According to LDA+SOC, Fr2KYI6 (No. 225) has an average volume per atom of 45.6 Å^3/atom.

At the r²SCAN level, Zn2SeTe (P3m1) (at 1 GPa) shows a frequency of the lowest Γ-point optical mode (negative values denote imaginary frequencies) of 28.62 cm^-1.

According to SevenNet-l3i5 (machine-learned potential), Sb2OSe2 (No. 36) has an average volume per atom of 24.7 Å^3/atom.

According to GGA-PBEsol, ordered Cs0.5Rb0.25K0.25H (No. 123) has a bulk elastic modulus of 11 GPa.

At the AM05 level, BaPd2Al (No. 194) shows a ΔEf of -0.65 eV atom⁻¹.

According to HSE, NbMo2 (No. 67) (remark: doubtful: it includes the strain energy of another functional's geometry) has a ΔEf of -0.04 eV atom⁻¹.

According to LDA, CaRuNiSi2 (I-4m2) (on the lattice of CaRuPtSi2) has a DOS near EF (about ±0.2 eV) of 0.486 states/eV per atom.

At the r²SCAN level, V2B3 (No. 63) ((001) biaxial strain, ε = -1%) shows a lattice parameter a of 2.992 Å, a cell parameter along the b axis of 18.16 Å, a lattice parameter c of 2.980 Å, a ρ_calc of 5.511 g/cm^3, an average distance from each atom to its closest neighbor of 1.926 Å and a shortest B–neighbor distance in the first coordination shell of 1.711 Å. In experiments on V2B3 (Cmcm), a = 3.06, b = 18.429, c = 2.984 Å (diffraction, on the paper's own axes).